{"compound": "Zn2SnSiO6", "space_group": "R3, #146", "method": "r2SCAN meta-GGA", "computed E_g (direct) [eV]": 2.867}
{"compound": "LiIn2AsTe2", "space_group": "I-4m2, #119", "method": "HSE06 hybrid DFT", "computed E_g (direct) [eV]": 1.347}
{"compound": "LiAgB2S4", "space_group": "I-4, #82", "method": "DD-r²SCANH", "computed E_g (direct) [eV]": 3.833}
{"compound": "Nb-Ir-Sn compound NbIrSn", "space_group": "F-43m, #216", "method": "AK13", "computed E_g (direct) [eV]": 1.116}
{"compound": "silver tetrathiophosphate (Ag3PS4)", "space_group": "Pmn2_1, #31", "system": "under biaxial strain of -1% in the (100) plane", "method": "HSE06 hybrid DFT", "computed E_g (direct) [eV]": 2.375, "experimental value": "unstrained Ag3PS4 (Pmn21): band gap 2.43 eV (powder, diffuse reflectance)"}
{"compound": "barium lanthanum tantalum selenide (Ba2LaTaSe6)", "space_group": "R-3, #148", "method": "GW (G₀W₀@HSE06)", "computed E_g (direct) [eV]": 1.654}
{"compound": "lithium gallium scandium oxide (Li2GaScO4)", "space_group": "I-4, #82", "method": "TASK", "computed E_g (direct) [eV]": 6.576}
{"compound": "InAl3Sb2As2", "space_group": "R3m", "system": "on the lattice of InGa3Sb2As2", "method": "HSEsol", "computed E_g (direct) [eV]": 0.990}
{"compound": "GeSi3", "space_group": "P-6m2, #187", "system": "under biaxial strain of -3% in the (0001) plane", "method": "DFT-LDA", "remark": "doubtful: the gap is so narrow that the bands may be crossed or inverted", "computed E_g (direct) [eV]": 1.209}
{"compound": "bismuth antimonate (BiSbO4)", "space_group": "Cm, #8", "method": "DD-PBE0", "computed E_g (direct) [eV]": 4.975}
{"compound": "zinc-blende ZnS", "system": "+3% axial strain in the [110] direction", "method": "HSE06 hybrid DFT", "computed E_g (direct) [eV]": 3.254, "experimental value": "unstrained ZnS (sphalerite, F-43m): band gap 3.6 eV"}
{"compound": "BaAgAsSe3", "space_group": "P2_1/m, #11", "method": "r²SCAN0", "computed E_g (direct) [eV]": 1.685}
{"compound": "SrSnTeO6", "space_group": "P312, #149", "method": "rev-vdW-DF2", "computed E_g (direct) [eV]": 2.959}
{"compound": "SrTiP2O8", "space_group": "C2/m, #12", "system": "constrained to the SrHfP2O8 lattice", "method": "HSE06 hybrid DFT", "computed E_g (direct) [eV]": 4.172}
{"compound": "CaCd2ZnTe4", "space_group": "R3m", "method": "HISS", "computed E_g (direct) [eV]": 1.958, "harmonic mean of the directional hole effective masses [mₑ]": 0.441}
{"compound": "NaY2AgSe4", "space_group": "P2/m", "method": "HSE06 hybrid DFT", "computed E_g (direct) [eV]": 2.898}
{"compound": "AlSnSe3", "space_group": "P-31m", "system": "on the lattice of InSnSe3", "method": "DFT-LDA", "remark": "doubtful: the gap is so narrow that the bands may be crossed or inverted", "computed E_g (direct) [eV]": 0.688}
{"compound": "GeSi3C3Sn", "space_group": "Cm, #8", "method": "HSE06 hybrid DFT", "computed E_g (direct) [eV]": 0.743}
{"compound": "MgGa2HfO6", "space_group": "R3", "system": "+2.4% uniaxial strain along [11-20], other dimensions held", "method": "HSE06 hybrid DFT", "computed E_g (direct) [eV]": 5.211}
{"compound": "Nowotny–Juza lithium zinc phosphide", "method": "HSE06 hybrid DFT", "computed E_g (direct) [eV]": 2.508}
{"compound": "Hg2CdSeTe2", "space_group": "Cm", "method": "HSEsol", "computed E_g (direct) [eV]": 0.180}
{"compound": "wurtzite gallium(III) nitride", "system": "-1.2% axial strain in the [1-100] direction", "method": "GLLB-SC", "computed E_g (direct) [eV]": 3.135, "experimental value": "unstrained GaN (2H, P63mc): band gap 3.39 eV (direct)"}
{"compound": "Ca2Ge2PAs3", "space_group": "C2, #5", "method": "B3PW91", "computed E_g (direct) [eV]": 2.089}
{"compound": "3R-tungsten disulphide", "system": "+3% [1-100]/[11-20] shear strain", "method": "HSE06+D3(BJ)", "computed E_g (direct) [eV]": 2.324, "experimental value": "unstrained WS2 (3R, R3m): smallest direct gap 2.06 eV (77 K, A exciton transition energy, exciton binding not added)"}